Computed values

When unstrained InSb (zinc blende, F-43m) is measured, the highest zone-centre phonon is 180 cm⁻¹ (Raman spectroscopy). wurtzite InSb ((0001) biaxial strain, ε∥ = -1.5%, ε⊥ = 0) was studied in DFT (LDA) (remark: without LO-TO splitting), where its highest phonon wavenumber at q = 0 (without LO–TO splitting) equals 193 cm^-1.